Calculated properties

crystal  space group  case  functional  remark  formation energy [eV/atom]  experiment
tetragonal ordered Sn0.5Ge0.5S2  I-4  -  PBEsol  -  -0.34  -
trigonal ordered Sn0.2Si0.8C  P3m1  -  PET-MAD-S 1.6 (machine-learned potential)  -  -0.01  -
monoclinic Pb3Se2Te  C2/m  chemically ordered, C2/m  rev-vdW-DF2  doubtful: it includes the strain energy of another functional's geometry  -0.51  -
trigonal Al2InScN4  P3m1  -  MACE-MPA-0+D3(BJ) (machine-learned potential)  -  -1.15  -
monoclinic Co2NiPt  C2/m  -  PBEsol  -  -0.02  -
TaSiC2  P63mc  -  revPBE  doubtful: it includes the strain energy of another functional's geometry  0.07  -
NaAgH2O2  Pm  -  SevenNet-l3i5 (machine-learned potential)  -  -0.85  -
trigonal AlGa3In2P6  P3m1  -  PET-MAD-S 1.6 (machine-learned potential)  -  -0.47  -
tetragonal VTaO5  I4mm  -  PBE  -  -2.42  -
monoclinic SnNi3Nb3GeSi2  Pm  -  PET-OMat-S (machine-learned potential)  -  -0.34  -
NiAs-type chromium antimonide  P6_3/mmc  ferromagnetic order  PBE  -  0.10  CrSb (P63/mmc): formation enthalpy = -5.999 kJ/mol (powder, 298 K, high-temperature direct synthesis calorimetry)
rock-salt CdTe  Fm-3m  -  PBE  -  -0.28  CdTe (β, F-43m): formation enthalpy = -100 kJ/mol
hexagonal HfWS3Te  P-6m2  -  PBE+D3(BJ)  -  -0.90  -
rhombohedral ZnCu  R-3m  -  PBE+D3(BJ)  doubtful: it includes the strain energy of another functional's geometry  -0.06  ZnCu (Pm-3m): formation enthalpy = -23.9 kJ/mol
tetragonal Al2Mn6Y3  I-42m  -  PBE  -  -0.07  -
InGaAsP  Pmm2  -  PET-OMAD-S (machine-learned potential)  -  -0.25  -
monoclinic TiZrMoHfO8  P2  -  r2SCAN  doubtful: it includes the strain energy of another functional's geometry  -3.19  -
trigonal WNbS2Se2  P3m1  -  PBE+D3(BJ)  -  -0.86  -
hexagonal WSeTe  P-6m2  -  PBEsol  doubtful: it includes the strain energy of another functional's geometry  -0.23  -
monoclinic AlVMg2O5  Cc  -  PBE+U  -  -2.95  -
trigonal In4TeSeS2  P3m1  -  r²SCAN+D3(BJ)  doubtful: it includes the strain energy of another functional's geometry  -0.63  -
trigonal GeSc2Sb2Te7  P-3m1  -  PBE  doubtful: it includes the strain energy of another functional's geometry  -0.55  -
Mg5CdO6  Cm  -  PBE+D3(BJ)  doubtful: it includes the strain energy of another functional's geometry  -2.45  -
triclinic Ga4PAsSb2  P1  P1 site ordering, fraction of unlike pairs = 58%  r2SCAN  doubtful: it includes the strain energy of another functional's geometry  -0.31  -
TaWCo3Cu  R3m  -  PBEsol  doubtful: it includes the strain energy of another functional's geometry  0.00  -
B2NP  P-3m1  -  PBEsol  doubtful: it includes the strain energy of another functional's geometry  -0.37  -
Sc2Ge2S5  P-3m1  -  SevenNet-l3i5 (machine-learned potential)  doubtful: it includes the strain energy of another functional's geometry  -1.07  -
rhombohedral ordered Ta0.5Nb0.5C  R-3m  -  LDA  -  -0.70  -
Sr-åkermanite (strontium magnesium disilicate)  P-42_1m  -  PBE+D3(BJ)  doubtful: it includes the strain energy of another functional's geometry  -3.08  formation enthalpy = -921.74 kcal/mol (298 K)
monoclinic Ga4InP3Sb2  Cm  -  PBE  -  -0.24  -
monoclinic Sn2Cu2Ag3Pd  Pm  -  PBE  -  -0.06  -
TlCuI3  P63/mmc  -  PW91  doubtful: it includes the strain energy of another functional's geometry  -0.35  -